crystal, symmetry, theory, remark, result, experiment
CsVO2, I-42d, r2SCAN+U+rVV10, -, largest atom-resolved magnetic moment 1.47 μ_B; volume magnetization μ0M 0.32 T; energy of the lowest non-ferromagnetic order relative to the ferromagnetic state 2 meV per magnetic atom, -
monoclinic CuNi2Cl6, "C2/m, no. 12", r2SCAN+rVV10, -, largest atom-resolved magnetic moment 1.59 μ_B; volume magnetization μ0M 0.00 T; energy of the lowest non-ferromagnetic order relative to the ferromagnetic state -2 meV per magnetic atom, -
tetragonal Ni3Pd4H2, "I-4m2, no. 119", r²SCAN, -, largest atom-resolved magnetic moment 1.02 μ_B; volume magnetization μ0M 0.07 T; magnitude of the spin polarisation of the Fermi-level density of states 5 %; energy of the lowest non-ferromagnetic order relative to the ferromagnetic state -4.8 meV per magnetic atom, -
monoclinic Cr3MoO8, "P2_1/c, no. 14", r2SCAN+U, the magnetic order is undecided, largest atom-resolved magnetic moment 2.26 μ_B; volume magnetization μ0M 0.77 T; magnitude of the spin polarisation of the Fermi-level density of states 100 %; energy of the lowest non-ferromagnetic order relative to the ferromagnetic state 3 meV per magnetic atom, -
BaCuFeF7, Cc, r²SCAN, -, largest atom-resolved magnetic moment 3.95 μ_B; volume magnetization μ0M 0.00 T; energy of the lowest non-ferromagnetic order relative to the ferromagnetic state -29 meV per magnetic atom, -
tetragonal YCo2, "I4_1/amd, no. 141", r²SCAN, -, largest atom-resolved magnetic moment 1.50 μ_B; volume magnetization μ0M 0.50 T; magnitude of the spin polarisation of the Fermi-level density of states 38 %; energy of the lowest non-ferromagnetic order relative to the ferromagnetic state 26 meV per magnetic atom, "YCo2 (amorphous): saturation moment per atom 1.07 μB (approximate, moment per Co atom)"
RbLiMnO2, I-4m2, r²SCAN, -, largest atom-resolved magnetic moment 3.77 μ_B; volume magnetization μ0M 0.00 T; energy of the lowest non-ferromagnetic order relative to the ferromagnetic state -157 meV per magnetic atom, -
olivine FePO4, Pnma, r2SCAN+rVV10, -, largest atom-resolved magnetic moment 3.87 μ_B; volume magnetization μ0M 0.00 T; energy of the lowest non-ferromagnetic order relative to the ferromagnetic state -82 meV per magnetic atom, "ordered moment 4.15 μB (for Fe, at 2 K, by neutron diffraction, on a powder)"
tetragonal CeMnSbO, "P4/nmm, no. 129", r²SCAN, -, largest atom-resolved magnetic moment 4.04 μ_B; volume magnetization μ0M 0.00 T; energy of the lowest non-ferromagnetic order relative to the ferromagnetic state -176 meV per magnetic atom, "ordered moment 3.92 μB (for Mn, at about 2 K, by neutron diffraction, on a powder)"
rhombohedral CoNbCl6, "R3, no. 146", r2SCAN+U, -, largest atom-resolved magnetic moment 2.65 μ_B; volume magnetization μ0M 0.00 T, -
orthorhombic BaPaUO6, "P2_12_12_1, no. 19", r2SCAN+U, -, largest atom-resolved magnetic moment 0.91 μ_B; volume magnetization μ0M 0.00 T; energy of the lowest non-ferromagnetic order relative to the ferromagnetic state -2 meV per magnetic atom, -
cubic Hg2Ni2OF6, "Fd-3m, no. 227", r2SCAN+U, -, largest atom-resolved magnetic moment 1.74 μ_B; volume magnetization μ0M 0.00 T; energy of the lowest non-ferromagnetic order relative to the ferromagnetic state -15 meV per magnetic atom, -
tetragonal TaNbTe, "P4/nmm, no. 129", r2SCAN+rVV10, the magnetic order is undecided, largest atom-resolved magnetic moment 0.16 μ_B; volume magnetization μ0M 0.00 T; magnitude of the spin polarisation of the Fermi-level density of states 0.0 %; energy of the lowest non-ferromagnetic order relative to the ferromagnetic state 0.0 meV per magnetic atom, -
cubic Cs2KCrF6, "Fm-3m, no. 225", r2SCAN+U+rVV10, the magnetic order is undecided, largest atom-resolved magnetic moment 2.41 μ_B; volume magnetization μ0M 0.20 T; energy of the lowest non-ferromagnetic order relative to the ferromagnetic state 0.0 meV per magnetic atom, -
hexagonal YMn6AlGe5, "P-6m2, no. 187", r²SCAN, -, largest atom-resolved magnetic moment 3.19 μ_B; volume magnetization μ0M 0.00 T; magnitude of the spin polarisation of the Fermi-level density of states 0.0 %; energy of the lowest non-ferromagnetic order relative to the ferromagnetic state -35 meV per magnetic atom, -
tetragonal LiFe4P, "I422, no. 97", r²SCAN, -, largest atom-resolved magnetic moment 2.71 μ_B; volume magnetization μ0M 1.73 T; magnitude of the spin polarisation of the Fermi-level density of states 59 %; energy of the lowest non-ferromagnetic order relative to the ferromagnetic state 104.6 meV per magnetic atom, -